With r²SCAN, we obtain for Sr3Na3P2Sb in P-62m an orientation-averaged phonon thermal conductivity at room temperature of 1.859 W m⁻¹ K⁻¹, an in-plane (⊥ c) lattice thermal conductivity at room temperature of 1.828 W m⁻¹ K⁻¹, a c-axis component of the lattice thermal conductivity tensor at room temperature of 1.923 W m⁻¹ K⁻¹ and a mean κ_lat of the monoisotopic crystal at room temperature of 1.862 W m⁻¹ K⁻¹.
With PET-OMat-S (machine-learned potential), we obtain for ordered GaP0.6As0.4 in I-4m2 an orientation-averaged phonon thermal conductivity at room temperature of 27.34 W m⁻¹ K⁻¹, an in-plane (⊥ c) lattice thermal conductivity at room temperature of 31.44 W m⁻¹ K⁻¹ and a mean κ_lat of the monoisotopic crystal at room temperature of 27.96 W m⁻¹ K⁻¹.
With PET-MAD-S 1.6 (machine-learned potential), we obtain for fluorite CdF2 in Fm-3m an orientation-averaged phonon thermal conductivity at room temperature of 4.619 W m⁻¹ K⁻¹ and a mean κ_lat of the monoisotopic crystal at room temperature of 4.635 W m⁻¹ K⁻¹. In the lab, it shows a thermal conductivity of 4.3 W/(m K) (300 K).
Calculations on GaAl2As3 in P3m1 (+1.6% biaxial strain in the (11-20) plane) with PET-OMat-S (machine-learned potential) yield an orientation-averaged phonon thermal conductivity at room temperature of 32.09 W m⁻¹ K⁻¹, an in-plane (⊥ c) lattice thermal conductivity at room temperature of 35.61 W m⁻¹ K⁻¹, a c-axis component of the lattice thermal conductivity tensor at room temperature of 25.05 W m⁻¹ K⁻¹ and a mean κ_lat of the monoisotopic crystal at room temperature of 32.45 W m⁻¹ K⁻¹.
Calculations on CaMg2Bi2 in P-3m1 with PET-OMAD-S (machine-learned potential) yield an orientation-averaged phonon thermal conductivity at room temperature of 3.567 W m⁻¹ K⁻¹, an in-plane (⊥ c) lattice thermal conductivity at room temperature of 3.551 W m⁻¹ K⁻¹, a c-axis component of the lattice thermal conductivity tensor at room temperature of 3.597 W m⁻¹ K⁻¹ and a mean κ_lat of the monoisotopic crystal at room temperature of 3.580 W m⁻¹ K⁻¹. Experimentally, it has a thermal conductivity of 2.91 W/(m K) (polycrystal, 295 K, less the electrons' part, measured total less Wiedemann-Franz electronic part) and a thermal conductivity of 2.9 W/(m K) (polycrystal, 302 K, less the electrons' part).
Calculations on PbHgCu2S4 in I-42m with GGA-PBEsol (remark: doubtful; metallic, and in good metals electrons carry most of the heat; the lattice part leaves out scattering by electrons, so may be too high) yield an orientation-averaged phonon thermal conductivity at room temperature of 2.497 W m⁻¹ K⁻¹, an in-plane (⊥ c) lattice thermal conductivity at room temperature of 2.965 W m⁻¹ K⁻¹, a c-axis component of the lattice thermal conductivity tensor at room temperature of 1.562 W m⁻¹ K⁻¹ and a mean κ_lat of the monoisotopic crystal at room temperature of 2.512 W m⁻¹ K⁻¹.
With GGA-PBEsol, we obtain for SnCdCuAgSe4 in I-4 (remark: doubtful) an orientation-averaged phonon thermal conductivity at room temperature of 1.979 W m⁻¹ K⁻¹, an in-plane (⊥ c) lattice thermal conductivity at room temperature of 2.072 W m⁻¹ K⁻¹, a c-axis component of the lattice thermal conductivity tensor at room temperature of 1.794 W m⁻¹ K⁻¹ and a mean κ_lat of the monoisotopic crystal at room temperature of 1.989 W m⁻¹ K⁻¹.
Calculations on tantalum pentoxide in Cmmm with GGA-PBEsol (remark: doubtful) yield an orientation-averaged phonon thermal conductivity at room temperature of 12.15 W m⁻¹ K⁻¹ and a mean κ_lat of the monoisotopic crystal at room temperature of 12.16 W m⁻¹ K⁻¹. In the lab, Ta2O5 (phase not stated) shows a thermal conductivity of 0.12 W/(m K) (cross-plane, 0.5-2.0 um sputtered film on silicon).
Calculations on ordered Ge0.25Si0.75 in P3m1 (at 8 GPa) with GGA-PBEsol (remark: doubtful: two programs disagree under PBEsol) yield an orientation-averaged phonon thermal conductivity at room temperature of 53.48 W m⁻¹ K⁻¹, an in-plane (⊥ c) lattice thermal conductivity at room temperature of 60.37 W m⁻¹ K⁻¹, a c-axis component of the lattice thermal conductivity tensor at room temperature of 39.72 W m⁻¹ K⁻¹ and a mean κ_lat of the monoisotopic crystal at room temperature of 59.31 W m⁻¹ K⁻¹. In the lab, Ge0.25Si0.75 (alloy, amorphous) shows a thermal conductivity of 0.76 W/(m K) (298 K, sputtered film, out-of-plane) and a thermal conductivity of 0.76 W/(m K) (298 K, cross-plane, sputtered film).
Calculations on LiScS2 in P-3m1 with PET-OMat-S+D3(BJ) (machine-learned potential) yield an orientation-averaged phonon thermal conductivity at room temperature of 6.369 W m⁻¹ K⁻¹, an in-plane (⊥ c) lattice thermal conductivity at room temperature of 8.015 W m⁻¹ K⁻¹, a c-axis component of the lattice thermal conductivity tensor at room temperature of 3.076 W m⁻¹ K⁻¹ and a mean κ_lat of the monoisotopic crystal at room temperature of 6.441 W m⁻¹ K⁻¹.
With GGA-PBEsol, we obtain for Ba2Zn2Sb2O in P63/mmc (remark: doubtful) an orientation-averaged phonon thermal conductivity at room temperature of 3.153 W m⁻¹ K⁻¹, an in-plane (⊥ c) lattice thermal conductivity at room temperature of 3.435 W m⁻¹ K⁻¹, a c-axis component of the lattice thermal conductivity tensor at room temperature of 2.590 W m⁻¹ K⁻¹ and a mean κ_lat of the monoisotopic crystal at room temperature of 3.184 W m⁻¹ K⁻¹.
With PET-OMat-S+D3(BJ) (machine-learned potential), we obtain for 2H-tungsten disulfide in P63/mmc (+0.75% uniaxial strain along [11-20]) an orientation-averaged phonon thermal conductivity at room temperature of 126.0 W m⁻¹ K⁻¹, an in-plane (⊥ c) lattice thermal conductivity at room temperature of 187.8 W m⁻¹ K⁻¹, a c-axis component of the lattice thermal conductivity tensor at room temperature of 2.611 W m⁻¹ K⁻¹ and a mean κ_lat of the monoisotopic crystal at room temperature of 174.3 W m⁻¹ K⁻¹. When unstrained WS2 (P63/mmc) is measured, the thermal conductivity is 53 W/(m K) (bilayer), the thermal conductivity is 124 W/(m K) (in the basal plane, 295 K) and the thermal conductivity is 2.9 W/(m K) (along c, 295 K, frequency-domain thermoreflectance).
Calculations on ordered Sn0.5Ge0.5 in I212121 with PET-MAD-S 1.6 (machine-learned potential) (remark: metallic, and in good metals electrons carry most of the heat; the lattice part leaves out scattering by electrons, so may be too high) yield an orientation-averaged phonon thermal conductivity at room temperature of 12.76 W m⁻¹ K⁻¹ and a mean κ_lat of the monoisotopic crystal at room temperature of 13.33 W m⁻¹ K⁻¹.
With PET-MAD-S 1.6+D3(BJ) (machine-learned potential), we obtain for rubidium tetrachloropalladate in P4/mmm an orientation-averaged phonon thermal conductivity at room temperature of 0.933 W m⁻¹ K⁻¹, an in-plane (⊥ c) lattice thermal conductivity at room temperature of 0.912 W m⁻¹ K⁻¹, a c-axis component of the lattice thermal conductivity tensor at room temperature of 0.974 W m⁻¹ K⁻¹ and a mean κ_lat of the monoisotopic crystal at room temperature of 0.936 W m⁻¹ K⁻¹.
With PET-MAD-S 1.6 (machine-learned potential), we obtain for Zn6Se5Te in P3m1 an orientation-averaged phonon thermal conductivity at room temperature of 12.68 W m⁻¹ K⁻¹, an in-plane (⊥ c) lattice thermal conductivity at room temperature of 13.64 W m⁻¹ K⁻¹, a c-axis component of the lattice thermal conductivity tensor at room temperature of 10.77 W m⁻¹ K⁻¹ and a mean κ_lat of the monoisotopic crystal at room temperature of 13.37 W m⁻¹ K⁻¹.
Calculations on selenium in P3121 (+0.75% shear strain between [11-20] and [0001]) with rev-vdW-DF2 (remark: doubtful: the differences between the cells may be largely numerical noise or rounding) yield an orientation-averaged phonon thermal conductivity at room temperature of 2.767 W m⁻¹ K⁻¹, an in-plane (⊥ c) lattice thermal conductivity at room temperature of 1.697 W m⁻¹ K⁻¹, a c-axis component of the lattice thermal conductivity tensor at room temperature of 4.907 W m⁻¹ K⁻¹ and a mean κ_lat of the monoisotopic crystal at room temperature of 2.820 W m⁻¹ K⁻¹. Experiment gives unstrained Se (A8, P3121) a thermal conductivity of 4.52 W/(m K) (along c). Experiment gives unstrained Se (P3121) a thermal conductivity of 1.3 W/(m K) (in the basal plane, 300 K, compiled reference value). Experiment gives unstrained Se (hexagonal, P3121) a thermal conductivity of 2.04 W/(m K) (298 K).